1. baddeleyite titania: DFT (PBEsol) calculated minimum direct band gap 2.265 eV [measured: TiO2 (anatase, I41/amd): smallest direct gap 3.98 eV (experiment quoted from earlier work)]
2. GeSiAs2Cl2 (C2), +2.25% biaxial strain in the (001) plane, other dimensions held: GLLB-SC calculated minimum direct band gap 2.066 eV
3. Ti2CaBaO6 (Imm2): B3LYP calculated minimum direct band gap 4.069 eV
4. 4H-SiC (P63mc): GW (G₀W₀@PBEsol) calculated minimum direct band gap 4.282 eV [measured: SiC (3C, F-43m): smallest direct gap 6.0 eV (298 K)]
5. ordered Ge0.4Si0.6C (Cm): PBE0@PBE calculated minimum direct band gap 3.676 eV
6. SnSb2Te4, sheet: DFT (PBEsol) calculated minimum direct band gap 0.759 eV
7. rock-salt lithium chloride (Fm-3m): HSE06@PBE calculated minimum direct band gap 7.549 eV [measured: band gap 9.4 eV (rock salt, mostly low-temperature values)]
8. Ge2Bi2Te5 (Cm): DFT (PBE) calculated minimum direct band gap 0.368 eV